Computed values

* C7H7N5O2S in No. 2, at 1.5 GPa: rVV10 mean atomic volume 9.6 Å3/atom; vs experiment: C7H7N5O2S (P-1) at ambient pressure: volume = 10.99 Å³/atom (296 K, diffraction)
* BaRh3Zn2 in P6/mmm, -1.2% biaxial strain in the (0001) plane: r2SCAN mean atomic volume 17.8 Å3/atom
* Ag3Ga2Se6Tl in No. 82: r2SCAN mean atomic volume 26.3 Å3/atom
* Ni3Pd7 in No. 12: r2SCAN a-axis length 13.71 Å, lattice parameter b 3.861 Å, D_calc 11.04 g/cm3, nearest-neighbor distance averaged over all atoms 2.614 Å, β angle of the conventional unit cell 102.4 deg
* PbCoS2 in P4/nmm, spins ferromagnetic: PBEsol (remark: doubtful) net magnetic moment μ 0.04 Bohr magnetons per atom
* C5FeO5 in No. 15, at 8 GPa: HSE06+D3 (remark: doubtful: two programs disagree under rVV10) average electron effective mass 3.01 mₑ
* Co5Cu4 in I4/mmm: PBEsol reflectance (589 nm) 68.53 %, n(589 nm) 2.235, optical constant k at λ = 589 nm 4.236, n(193 nm) 1.139, optical constant k at λ = 193 nm 1.885
* Mn4Co2PdNi in Amm2: r2SCAN mean atomic volume 12.7 Å3/atom
* SiO2 in P6322, -1.6% uniaxial strain along [11-20]: HSE06+BSE median optical excitation energy 11.32 eV
* PbFI, sheet, -1% uniaxial strain in its plane, at right angles to a shortest lattice vector: rMS-RPBEl ionisation energy 6.46 eV
* AlNiZn2 in No. 194: r2SCAN mean atomic volume 13.6 Å3/atom
* C52H32N6 in No. 2: DD-RSH-CAM calculated band gap E_g 3.58 eV